Simulation summary

Calculations on the (110) delta-HfN surface (thickness t = 4.8 Å) with PBE yield a calculated VBM–CBM gap of 0.00 eV. As measured, bulk HfN (Fm-3m) has a band gap of 0 eV (a metal, no gap).
With PBEsol, we obtain for a neutral vacancy on the iodine sublattice (VI) in CsGeBr2I [Pm, no. 6] (periodic cell with 30 atoms) an average displacement of first-nearest-neighbor atoms away from the defect site of -0.027 Å and a max. displacement of host atoms of 0.247 Å.
With PBEsol, we obtain for the (110) intermetallic TiIn surface [P4/mmm, no. 123] (thickness t = 8.4 Å) an electronic density of states near the Fermi level (within about 0.2 eV) of 1.233 states/eV per atom.
With PBEsol, we obtain for the (11-20) surface of TiMoC [P3m1] (4.5 Å film) an average nearest-neighbor distance of 2.025 Å, a slab thickness between the outermost nuclei of 2.968 Å and a shortest nearest-neighbor distance of 1.989 Å.